Calculated properties

compound  symmetry  system  experiment  theory  remark  result
MgSiO3 post-perovskite  Cmcm  -2% uniaxial strain along [010]  unstrained MgSiO3 (R-3): highest zone-centre phonon 802 cm⁻¹ (powder, 293 K, Raman spectroscopy)  DFT (r2SCAN)  without LO-TO splitting  top zone-centre optical mode 832 cm⁻¹
AuAgAl₂  P4/mmm  -  -  PET-OMat-S (machine-learned potential)  without LO-TO splitting  top zone-centre optical mode 312 cm⁻¹
PbBr3  C2/m  -  -  DFT (LDA)  -  volume per atom 31 Å3/atom
LaScO₂  R3̄m  external pressure of 12 GPa  -  DFT (r2SCAN)  without LO-TO splitting  top zone-centre optical mode 665 cm⁻¹
Ge₃Si₇  Imm2  -0.5% uniaxial strain parallel to [010]  Si0.7Ge0.3 (alloy, amorphous): optical gap 1.55 eV (film, hydrogenated (a-Si1-xGex:H), glow discharge)  DFT (r2SCAN)  -  calculated energy gap 0.6 eV
TaNbV₃  Cm  external pressure of 3 GPa  -  SevenNet-0 (machine-learned potential)  -  volume per atom 15 Å3/atom
SrCa2SSe2  Immm  -2.4% biaxial strain in the (001) plane  -  DFT (r2SCAN)  -  total energy per atom referenced to zero strain 11.04 meV atom⁻¹; average in-plane stress (tensile positive) -2.853 GPa
KIrS₂  R3m  -1.5% uniaxial strain parallel to [0001]  -  PET-OMAD-S+D3(BJ) (machine-learned potential)  -  lowest optical phonon frequency at Γ (imaginary shown as negative) 124.8 cm⁻¹
TaRu₃  P6₃/mmc  -  -  hybrid DFT (HSE06)  without LO-TO splitting  top zone-centre optical mode 241 cm⁻¹
Ag₂In₂SeSTe₂  P1  -  -  DFT-PBEsol  -  transverse wave speed cT in a polycrystalline solid 1.586 km s⁻¹; ΘD (elastic) 173.2 K
Ca₄Bi₂O  I4/mmm  shear strain of +2.25% between the [001] and [110] directions  -  DFT (r2SCAN)  -  calculated direct band gap 1.474 eV
Ba₂AgAuO₄  C2/m  in the Sr₂AgAuO₄ lattice  -  DFT (r2SCAN)  -  lowest optical phonon frequency at Γ (imaginary shown as negative) 23.86 cm⁻¹; ⟨ε∞⟩ 5.564; directionally averaged long-wavelength refractive index 2.359
RbCdYBr₃Cl₃  P1  -  -  PET-MAD-S 1.6 (machine-learned potential)  -  volume per atom 35 Å3/atom
Y₃PdIn₂Al₃  P6̄2m  -  -  DFT (LDA)  -  volume per atom 21 Å3/atom
CsOsF6  R-3m  -  -  r²SCAN+rVV10  -  largest on-site spin moment 1.671 μB
Pt2PdCu3  P4/mmm  -  -  EAM (force field)  doubtful: it relaxed to a cell whose proportions differ from the given one's by over 8%  volume per atom 13 Å3/atom